DFT results

According to PET-OMAD-S (machine-learned potential), BaPbMoWO8 (space group I-4) has a Hill shear modulus of 21.37 GPa, an aggregate Young's modulus Y (VRH) of 57.75 GPa, a C11 of 95.72 GPa, a C12 of 63.90 GPa, a C13 of 46.60 GPa and a C33 of 83.71 GPa.
At the DFT (LDA) level, ordered Sc<sub>0.75</sub>In<sub>0.25</sub>N (space group Pm-3m) shows a Hill shear modulus of 149.4 GPa, an aggregate Young's modulus Y (VRH) of 364.6 GPa, a ΔH<sub>mix</sub> relative to ScN (Fm-3m) and InN (Fm-3m) of 65.37 meV atom⁻¹, a VRH Poisson's ratio of 0.220, a longitudinal wave velocity of the polycrystalline aggregate of 8.626 km/s and a polycrystalline transverse sound velocity of 5.166 km/s.
According to DFT-PBEsol, NaLiTa2O6 (space group R3) has a Hill shear modulus of 81.92 GPa, an aggregate Young's modulus Y (VRH) of 201.0 GPa, a C11 of 230.2 GPa, a C12 of 46.91 GPa, a C13 of 77.41 GPa and a C33 of 242.8 GPa.
At the DFT-PBE level, rhombohedral NaSc3HgSbAs3 (space group R3m, No. 160) shows a Hill shear modulus of 13.06 GPa, an aggregate Young's modulus Y (VRH) of 35.61 GPa, a max. Γ phonon freq. (computed cell) of 285.8 cm-1 and a ΔH<sub>mix</sub> relative to NaSc<sub>3</sub>HgSb<sub>4</sub> (P-43m) and NaSc<sub>3</sub>HgAs<sub>4</sub> (P-43m) of 1.689 meV atom⁻¹.
At the PET-OMat-S+D3(BJ) (machine-learned potential) level, In4S3Te3 (space group Cm) shows a Hill shear modulus of 12.01 GPa and an aggregate Young's modulus Y (VRH) of 31.55 GPa.
According to PET-OMAD-S (machine-learned potential), GeSi<sub>3</sub>C<sub>3</sub>Sn (space group P3m1) has a Hill shear modulus of 71.21 GPa, an aggregate Young's modulus Y (VRH) of 182.3 GPa, a C11 of 221.6 GPa, a C12 of 86.17 GPa, a C13 of 84.47 GPa and a C33 of 302.6 GPa.
According to PET-OMat-S (machine-learned potential), ordered Ga<sub>0.5</sub>Al<sub>0.5</sub>As<sub>0.25</sub>Sb<sub>0.75</sub> (space group Cm) has a Hill shear modulus of 30.00 GPa, an aggregate Young's modulus Y (VRH) of 74.97 GPa, a VRH Poisson's ratio of 0.250, a calculated Vickers hardness (empirical relation) of 4.530 GPa, a longitudinal wave velocity of the polycrystalline aggregate of 4.404 km/s and a polycrystalline transverse sound velocity of 2.544 km/s.
At the SevenNet-0 (machine-learned potential) level, Al<sub>3</sub>CuNiIr (space group P4mm) (remark: doubtful: it relaxed to a cell whose proportions differ from the given one's by over 8%) shows a Hill shear modulus of 23.59 GPa, an aggregate Young's modulus Y (VRH) of 67.19 GPa, a C11 of 159.6 GPa, a C12 of 143.8 GPa, a C13 of 136.6 GPa and a C33 of 175.2 GPa.
According to PET-OMat-S (machine-learned potential), Al<sub>4</sub>CuRu (space group I422) (remark: doubtful: the cell is unstable against strain in DFT) has a Hill shear modulus of 30.12 GPa, an aggregate Young's modulus Y (VRH) of 79.80 GPa, a C11 of 113.2 GPa, a C12 of 105.6 GPa, a C13 of 24.94 GPa and a C33 of 149.6 GPa.
At the EAM (force field) level, FeNi2 (space group P2/m) shows a Hill shear modulus of 137.2 GPa, an aggregate Young's modulus Y (VRH) of 353.9 GPa, a VRH Poisson's ratio of 0.290, a longitudinal wave velocity of the polycrystalline aggregate of 7.110 km/s, a polycrystalline transverse sound velocity of 3.866 km/s and a θ<sub>D</sub> from the mean sound velocity of 587.4 K.
At the PET-OMAD-S (machine-learned potential) level, Nb<sub>3</sub>VTa<sub>2</sub>C<sub>6</sub> (space group C2/m) shows a Hill shear modulus of 154.1 GPa, an aggregate Young's modulus Y (VRH) of 392.0 GPa, a max. Γ phonon freq. (computed cell) of 721.4 cm-1, a ΔH<sub>mix</sub> relative to TaNbC<sub>2</sub> (C2/m) and VNbC<sub>2</sub> (C2/m) of 8.265 meV atom⁻¹, a VRH Poisson's ratio of 0.272 and a longitudinal wave velocity of the polycrystalline aggregate of 7.048 km/s.
According to MACE-MPA-0 (machine-learned potential), Ga<sub>5</sub>N<sub>2</sub>SbAs<sub>2</sub> (space group P1) has a Hill shear modulus of 28.95 GPa, an aggregate Young's modulus Y (VRH) of 74.76 GPa, a max. Γ phonon freq. (computed cell) of 361.4 cm-1, a ΔH<sub>mix</sub> relative to Ga<sub>5</sub>N<sub>2</sub>As<sub>3</sub> (C2) and Ga<sub>5</sub>N<sub>2</sub>Sb<sub>3</sub> (C2) of 7.509 meV atom⁻¹, a VRH Poisson's ratio of 0.291 and a longitudinal wave velocity of the polycrystalline aggregate of 4.180 km/s.
According to SevenNet-l3i5 (machine-learned potential), NiPdPt4Ge3 (space group Pm) has a Hill shear modulus of 19.00 GPa, an aggregate Young's modulus Y (VRH) of 54.87 GPa and a max. Γ phonon freq. (computed cell) of 253.0 cm-1.
According to SevenNet-0 (machine-learned potential), Sn<sub>2</sub>VNbO<sub>8</sub> (space group Immm) has a Hill shear modulus of 60.84 GPa, an aggregate Young's modulus Y (VRH) of 163.4 GPa, a max. Γ phonon freq. (computed cell) of 735.6 cm-1, a VRH Poisson's ratio of 0.343, a longitudinal wave velocity of the polycrystalline aggregate of 6.612 km/s and a polycrystalline transverse sound velocity of 3.235 km/s.
At the PET-OMAD-S (machine-learned potential) level, InScYN<sub>3</sub> (space group Imm2) shows a Hill shear modulus of 99.39 GPa, an aggregate Young's modulus Y (VRH) of 249.7 GPa, a VRH Poisson's ratio of 0.256, a longitudinal wave velocity of the polycrystalline aggregate of 6.914 km/s, a polycrystalline transverse sound velocity of 3.960 km/s and a θ<sub>D</sub> from the mean sound velocity of 561.5 K.
In experiments on FeCoNi (alloy, Fm-3m), the shear modulus is 65 GPa (isotropic average from single-crystal sound velocities). In experiments on FeCoNi (Fm-3m), the Young's modulus is 162 GPa (polycrystal). At the SevenNet-0 (machine-learned potential) level, FeCoNi (space group I4mm) (remark: doubtful: it relaxed to a cell whose proportions differ from the given one's by over 8%) shows a Hill shear modulus of 43.00 GPa, an aggregate Young's modulus Y (VRH) of 103.2 GPa, a C11 of 117.0 GPa, a C12 of -4.01 GPa, a C13 of 51.65 GPa and a C33 of 97.83 GPa.